- intermetallic TiMoPt₂Al₄ [No. 25]: MACE-MPA-0 (machine-learned potential) atomic volume 15.5 Å³ per atom
- Mg₂TiCuZn₂CdSi₂ [No. 38]: PBEsol atomic volume 16.0 Å³ per atom
- intermetallic ScIr₂Ga₄ [No. 166]: PBEsol atomic volume 15.9 Å³ per atom
- intermetallic Ti₄Co₃ [No. 176]: PBEsol atomic volume 13.3 Å³ per atom
- Nb₂SiSSe [No. 156]: r²SCAN+D3(BJ) atomic volume 19.5 Å³ per atom
- Cs2MgPbAs2 [P-4m2]: r2SCAN atomic volume 35.2 Å³ per atom
- Sc₄CP₂ [No. 55]: PBEsol atomic volume 17.4 Å³ per atom
- Ba3Fe2PbO9 [P-3m1]: PBEsol atomic volume 13.1 Å³ per atom
- intermetallic CaPd₂Au₄ [No. 139]: r2SCAN atomic volume 18.5 Å³ per atom
- La6SbBi2As3 [C2]: PBEsol atomic volume 31.5 Å³ per atom
- intermetallic Mg₁₂Zn₂InGa₃ [No. 174]: PBEsol atomic volume 19.8 Å³ per atom
- intermetallic Cu₅Al₄ [No. 139]: PBEsol atomic volume 12.8 Å³ per atom
- Zr₃HfTi₂GeSi₂ [No. 38]: PBEsol atomic volume 17.9 Å³ per atom
- Ta2MoO6 [C2/m]: PET-OMat-S (machine-learned potential) atomic volume 12.3 Å³ per atom
- Cu₃AgHg₂Si₂S₈ [No. 1]: HSE06 atomic volume 20.2 Å³ per atom
- La3NTeSe [P21/m]: PBEsol atomic volume 29.5 Å³ per atom
- Hf2PdAu3 [P4mm]: MACE-MPA-0 (machine-learned potential) atomic volume 18.3 Å³ per atom
- intermetallic Au₃CuIn₂Sn₆ [No. 164]: PET-MAD-S 1.6 (machine-learned potential) atomic volume 24.1 Å³ per atom
- Lu₂MoO₆ (lutetium molybdenum oxide) [No. 121]: PET-MAD-S 1.6 (machine-learned potential) atomic volume 13.4 Å³ per atom
- intermetallic Sc₂PdCu₂ [No. 139]: PET-OMat-S (machine-learned potential) atomic volume 16.4 Å³ per atom
- ThCr2Si2-type BaRu₂As₂: PBEsol atomic volume 20.7 Å³ per atom
- intermetallic NbVMo₂Pt₈ [No. 69]: r2SCAN atomic volume 15.2 Å³ per atom
- Si3GeS4Se4 [P1]: HSE06+D3 atomic volume 26.6 Å³ per atom
- intermetallic LaY₂Mn₄Sn₄ [No. 71]: PBEsol atomic volume 21.4 Å³ per atom
- intermetallic TiNb₇ [No. 139]: r2SCAN atomic volume 17.9 Å³ per atom
- intermetallic IrRh₃Co₄Al₈ [No. 123]: BEEF-vdW atomic volume 12.8 Å³ per atom
- TaSiC₂ [No. 1]: SevenNet-l3i5 (machine-learned potential) atomic volume 12.1 Å³ per atom
- intermetallic Hf₃Pb [No. 221]: r2SCAN atomic volume 22.1 Å³ per atom
- AgSbS₂ [No. 13]: PBEsol atomic volume 20.8 Å³ per atom [lab value: AgSbS2 (C2/c): volume = 23.17 Å³/atom (diffraction)]
- intermetallic Zr₄CoNi₃Bi₄ [No. 215]: vdW-DF3-opt2 atomic volume 20.0 Å³ per atom
- Pb4SSeTe2 [C2/m]: PBEsol atomic volume 30.1 Å³ per atom
- In3Ga2PAs4 [Cm]: HSE06 atomic volume 25.6 Å³ per atom